First-principles data

| crystal | space group | system | theory | remark | result | experiment |
|---|---|---|---|---|---|---|
| MoN2Ti | P-6m2, no. 187 | - | vdW-DF-C09 | - | DOS within ~0.2 eV of EF 0.345 states/eV per atom; average electron speed at the Fermi level 2.088 10⁵ m/s | - |
| AgCuS | Cmcm, no. 63 | +1.5% (001) biaxial strain | PBEsol | doubtful: it relaxed to a cell whose proportions differ from the given one's by over 8% | calculated direct band gap 0.932 eV | unstrained AgCuS (room-temperature orthorhombic (beta), Cmc21): band gap = 0.9 eV (optical diffuse reflectance) |
| CdMnSSe | P3m1, no. 156 | FM spin arrangement | PBE | - | bulk modulus B 51 GPa | - |
| S2SeSn4Te | I-4m2, no. 119 | - | r2SCAN | - | formation energy -0.32 eV atom⁻¹ | - |
| CdCl4Hg | P-4m2, no. 115 | - | PBE+D3(BJ) | - | lowest optical-branch frequency at the BZ center (negative for an imaginary mode) 10.19 cm⁻¹; relative permittivity εr (electronic contribution, averaged over directions) 4.170 | - |
| CrMnTa2W2 | C2/m, no. 12 | - | r2SCAN | doubtful | formation energy 0.05 eV atom⁻¹ | - |
| AlBP2 | R3m, no. 160 | - | r2SCAN | - | cell length a 3.525 Å; unit-cell edge length c 17.83 Å; ρ 2.589 g/cm3; average nearest-neighbor distance 2.083 Å | - |
| Pb6Te7Zn | R-3m, no. 166 | - | PBEsol | - | volume per atom 31.8 A^3/atom | - |
| TiWGe2 | Pmm2 | - | WC | - | DOS within ~0.2 eV of EF 0.409 states/eV per atom; average electron speed at the Fermi level 5.795 10⁵ m/s | - |
| CoPt | R-3m, no. 166 | in the RuCo lattice | PBE | - | DOS within ~0.4 eV of EF 1.359 states/eV per atom; largest single-site spin moment (m_max) 1.791 Bohr magnetons | unstrained CoPt (CuAuI type, P4/mmm): ordered moment = 1.6 μB (for Co, ordered) |
| Al2C4Mo3Ti3 | P-3m1, no. 164 | - | PBE | - | volume per atom 12.4 A^3/atom | - |
| GeI3Tl | R3m, no. 160 | uniaxial strain ε = +1.6% along [0001] | HSE06@PBE | - | calculated band gap 1.40 eV | - |
| tetrataenite (FeNi) | - | -4.5% biaxial strain in (001), no Poisson relaxation | PET-OMat-S (machine-learned potential) | - | E_strain 26.38 meV per atom; average in-plane normal stress (+ tensile, − compressive) -8.874 GPa | - |
| CdZnS2 | P3m1 | P3m1 order with 38% unlike pairs | PET-MAD-S 1.6 (machine-learned potential) | - | relative energy vs. the P3m1 ordering with 25% heteroatomic pairs 1.058 meV per atom | - |
| AlInV6 | Pm-3, no. 200 | - | r2SCAN | - | DOS within ~0.2 eV of EF 1.090 states/eV per atom; spin polarisation of the electronic states near the Fermi level -51.28 %; largest single-site spin moment (m_max) 0.533 Bohr magnetons | - |
| As2In3P | I-4m2, no. 119 | +1.5% (001) biaxial strain | GFN1-xTB (tight binding) | - | volume per atom 27.8 A^3/atom | - |
| wurtzite MgTe | - | relaxed from Cmc2_1 | PBE | doubtful: it includes the strain energy of another functional's geometry | E − EWZ 0.02 meV per atom | - |
| AlIrRuTi | P4mm, no. 99 | uniaxial ε_[110] = +2%, ε⊥ = 0 | PBEsol | - | average nearest-neighbor distance 2.602 Å; minimum first-shell coordination distance d_min of Al 2.608 Å; first-shell Al bond distance (max.) 3.071 Å | - |
| PbBr2 | Cmce | -1% biaxial strain in the (001) plane | rev-vdW-DF2 | - | volume per atom 36.1 A^3/atom | unstrained PbBr2 (Pnma): volume = 30.32 Å³/atom (diffraction) |
| C2NbV | P4/mmm, no. 123 | - | PBEsol | - | DOS within ~0.2 eV of EF 0.520 states/eV per atom; average electron speed at the Fermi level 5.038 10⁵ m/s; G_Hill 217.6 GPa; E_Hill 532.0 GPa; C11 595.5 GPa; C12 233.8 GPa | - |
| CoAgSn2 | Pmn21 | - | PET-OMat-S (machine-learned potential) | - | volume per atom 20.1 A^3/atom | - |
| β-Li3Sb | - | in the Li3Bi lattice | GW (G₀W₀@LDA) | - | calculated direct band gap 2.648 eV | Li3Sb (Fm-3m): smallest direct gap = 3.1 eV (film, optical) |
| ZrMoCl4 | P2/m | - | LDA | - | volume per atom 18.8 A^3/atom | - |
| Ni2Pd | P-3m1 | - | PBE | - | volume per atom 12.6 A^3/atom | - |
| F2HfMoN2 | P-4m2, no. 115 | - | rVV10 | doubtful: so small a gap may close between the k-points | calculated band gap 0.07 eV | - |
| W3MoO12 | Pmm2 | - | PBE | - | cell length a 5.348 Å; b-axis length 10.70 Å; unit-cell edge length c 4.020 Å; ρ 6.060 g/cm3; average nearest-neighbor distance 1.831 Å; minimum first-shell coordination distance d_min of W 1.765 Å | - |
| Na2Ti2Sb2O | I4/mmm | - | PBE | - | DOS within ~0.2 eV of EF 0.534 states/eV per atom; spin polarisation of the electronic states near the Fermi level -15.19 %; largest single-site spin moment (m_max) 0.135 Bohr magnetons | - |
| LiRhSc2 | Fm-3m | - | r2SCAN | - | DOS within ~0.2 eV of EF 0.603 states/eV per atom; average electron speed at the Fermi level 4.128 10⁵ m/s; G_Hill 27.64 GPa; E_Hill 75.21 GPa; C11 145.9 GPa; C12 62.19 GPa | - |
| spinel Co2O4Si | - | - | PBE | - | cell length a 8.157 Å; ρ 5.138 g/cm3; average nearest-neighbor distance 1.788 Å; minimum first-shell coordination distance d_min of Si 1.663 Å; first-shell Si bond distance (max.) 1.663 Å | a = 8.14 Å (spinel, high-pressure form), density = 5.17 g/cm³ (spinel) |
| Cu3In2Ni3 | R-3m, no. 166 | - | r2SCAN | - | DOS within ~0.2 eV of EF 0.498 states/eV per atom | - |
| Al3Ga3In2N8 | Pm, no. 6 | -2% (001) biaxial strain | mBJ | - | electron effective mass 0.30 m0 | - |
| CsCl-type AgSc | - | - | r2SCAN | - | DOS within ~0.2 eV of EF 0.726 states/eV per atom; average electron speed at the Fermi level 5.158 10⁵ m/s; G_Hill 36.66 GPa; E_Hill 96.68 GPa; C11 122.0 GPa; C12 72.21 GPa | - |